Calculated properties

Calculations on PdNi3Ge2Si2 (Pm) (+2% biaxial strain in the (001) plane) with PBE yield a cell length a of 5.502 angstrom, a b-axis lattice constant of 3.514 angstrom, a c-axis length of 5.775 angstrom, a volumetric mass density of 7.197 g/cm³, a nearest-neighbor distance averaged over all atoms of 2.357 angstrom and a d_min(Ge–first shell) of 2.334 angstrom.
With HSE06@PBE, we obtain for GeSn₅N₈ (Pm) a calculated electronic band gap of 1.2 eV.
With PET-MAD-S 1.6 (machine-learned potential), we obtain for Y2Sc4InN7 (R3m) (+1% biaxial strain in the (11-20) plane) a cell volume per atom of 13 Å^3/atom.
Calculations on FeSr₂O₃Cl (P4/nmm) (+3% uniaxial strain along [110]) with PBEsol yield a cell length a of 3.930 angstrom, a c-axis length of 14.12 angstrom, a volumetric mass density of 4.794 g/cm³, a nearest-neighbor distance averaged over all atoms of 2.244 angstrom, a d_min(Fe–first shell) of 1.892 angstrom and a longest Fe–X distance (X = first-shell neighbor) of 1.987 angstrom. Experimentally, unstrained FeSr2O3Cl (P4/nmm) has a = 3.924, c = 14.298 Å (diffraction).
With rSCAN, we obtain for NbTaVC₃ (P-3m1) (P-3m1 order with 33% unlike pairs) (remark: doubtful: it includes the strain energy of another functional's geometry) a relative energy vs. P3m1 ordering of -1.194 meV/atom.
Calculations on Ru₂Ge₃ (P-4c2) (-0.75% biaxial strain in the (001) plane) with r2SCAN yield a calculated electronic band gap of 0.5 eV. When unstrained Ru2Ge3 (tetragonal (high-temperature), P-4c2) is measured, the band gap is 0.34 eV (high-temperature phase, from resistivity, resistivity vs temperature).
Calculations on spinel Rh₂MnO₄ with PBEsol yield a cell length a of 8.540 angstrom, a volumetric mass density of 6.925 g/cm³, a nearest-neighbor distance averaged over all atoms of 2.023 angstrom, a d_min(Rh–first shell) of 2.044 angstrom and a longest Rh–X distance (X = first-shell neighbor) of 2.044 angstrom. In the lab, it shows a = 8.613 Å (powder, diffraction).
Calculations on Ba3Ti2ZrO9 (Cmmm) with r2SCAN yield an electron effective mass m* of 0.69 m0.
Calculations on barium monosilicide (Cmcm) with PBE yield a lowest optical phonon frequency at Γ (imaginary shown as negative) of 73.85 1/cm.
Calculations on BiAl₂Sb (P-4m2) with PBE yield a formation enthalpy of 0.0 eV per atom.
With PBE, we obtain for VYSe₄ (Cmc2₁) (at 1.5 GPa) a magnetic moment of 0.1 μ_B/atom.
Calculations on cubic CsO₄Cl (F-43m) (+1% uniaxial strain along [110], other dimensions held) with PBE+D3(BJ) yield an electron effective mass m* of 0.57 m0.